Simulation summary

Sr₃GeO [#62], -1.2% uniaxial strain parallel to [010] by PBEsol0 (remark: doubtful: the k-mesh, or the interpolation on it, may be too coarse) => calculated Eg 1.35 eV
Ru₃Co₂ [#139], under uniaxial strain of +2.4% in the [001] direction, other dimensions fixed by DFT-PBEsol => avg. NN distance rNN 2.541 Å, minimum first-shell coordination distance d_min of Co 2.468 Å, maximum first-shell bond length around cobalt 2.615 Å
Fe₃CoPdNi [#156] by EAM (force field) (remark: without LO-TO splitting) => highest phonon wavenumber at q = 0 (without LO–TO splitting) 274 cm⁻¹
Ga₃Se₂S [#156] by HSE06+D3 => calculated minimum direct band gap 2.001 eV
Sr₃Ca₃As₄Bi₂ [#189] by PET-OMAD-S+D3(BJ) (machine-learned potential) => enthalpy of formation -1.02 eV per atom
Sr₄Te₃S [#221] by PBE0 => calculated minimum direct band gap 3.453 eV
BaAl₂ZrO₆ [#155], 6 GPa by HSE06@PBE => calculated Eg 5.02 eV
Sr₂NaO₂I [#166] by DFT-PBEsol => static εr 12.1
Hf₃Nb₃Ru₄Ir₂ [#123] by r²SCAN+rVV10 => volume per atom 16.3 Å³/atom
CuAl₃P₂S₂ [#115], lattice fixed to that of CuAl₃P₂Se₂ by MACE-MPA-0 (machine-learned potential) => C44 44.66 GPa, Poisson's ratio νH in the Hill approximation 0.248, longitudinal acoustic velocity (polycrystalline average) 6.257 km s⁻¹, aggregate shear-wave velocity VS 3.620 km s⁻¹, elastic-constant Debye temperature TD 430.2 K
Cs4RbAuO2Se [P4/mmm] by DFT-PBEsol => volume per atom 35.4 Å³/atom
Pb2GeO4 [I4/mmm] by DD-RSH-CAM => calculated Eg 2.90 eV
ScBi₂Se₄ [#166] by DFT (LDA) => enthalpy of formation -0.72 eV per atom
Ag₂O₃ [#43], +2% biaxial strain in (100), no Poisson relaxation by GW (G0W0@HSE06) => calculated Eg 1.82 eV
V3Mn3Sb2 [R32] by DFT-PBEsol => volume per atom 13.5 Å³/atom
Sc₂Cu₆Ge [#12], 6 GPa by TASK => density of states N(E) averaged over approximately EF ± 0.2 eV 0.426 states/eV per atom
urea (CH₄N₂O) [#113] by HSE06+D3 => volume per atom 8.9 Å³/atom [lab value: volume = 9.11 Å³/atom (293 K, diffraction)]
VW₂Si₆ [#71], 8 GPa by DFT-r2SCAN => lattice constant a 3.149 Å, cell length b 7.713 Å, c lattice constant 9.416 Å, density 8.525 g/cc, avg. NN distance rNN 2.539 Å, minimum first-shell coordination distance d_min of Si 2.520 Å
Nb₁₁Ru [#71], +1.5% uniaxial strain parallel to [010] by DFT-r2SCAN => maximum first-shell bond length around niobium 3.418 Å, average transverse strain -0.442 %
In₃TeSeS₂ [#1] by DFT-r2SCAN => density 5.751 g/cc, avg. NN distance rNN 2.707 Å
Sc₃PtNi₂ [#123] by DFT-r2SCAN => density of states N(E) averaged over approximately EF ± 0.2 eV 0.581 states/eV per atom
CrCdO₂ [#166] by PET-OMat-S (machine-learned potential) => Hill-averaged shear modulus GH 39.72 GPa, Young's modulus (Voigt–Reuss–Hill average) 107.4 GPa, C11 211.3 GPa, C12 58.31 GPa, C13 71.86 GPa, C33 268.8 GPa
Ce₂ZrO₆ [#164] by DFT-PBEsol => enthalpy of formation -3.52 eV per atom
K₂NiCoH₆ [#164] by DFT-HSE06 => volume per atom 12.6 Å³/atom
NpSb2 [P4/nmm] by PET-OMat-S (machine-learned potential) (remark: not the ground state) => bulk modulus K 65 GPa
La2VNiO6 [R-3] by MS-B86bl (remark: not the ground state) => net spin moment 0.30 μ_B/atom
In2SeS [P-6m2] by r²SCAN+D3(BJ) => volume per atom 28.0 Å³/atom
C₁₀H₅ClO₃ [#2] by DD-r²SCANH => calculated Eg 5.54 eV
CdTiN₂ [#122], lattice fixed to that of ZnTiN₂ by DFT (LDA) => calculated Eg 1.42 eV
MnTiVSe₄ [#8], 90° spin spiral by DFT-PBEsol => avg. NN distance rNN 2.492 Å
CdZr₃C₂ [#194] by PET-OMat-S (machine-learned potential) => C44 44.98 GPa, Poisson's ratio νH in the Hill approximation 0.259, longitudinal acoustic velocity (polycrystalline average) 5.529 km s⁻¹, aggregate shear-wave velocity VS 3.151 km s⁻¹, elastic-constant Debye temperature TD 407.9 K
Ga₄As₃N [#221] by PET-OMat-S (machine-learned potential) => bulk modulus K 79 GPa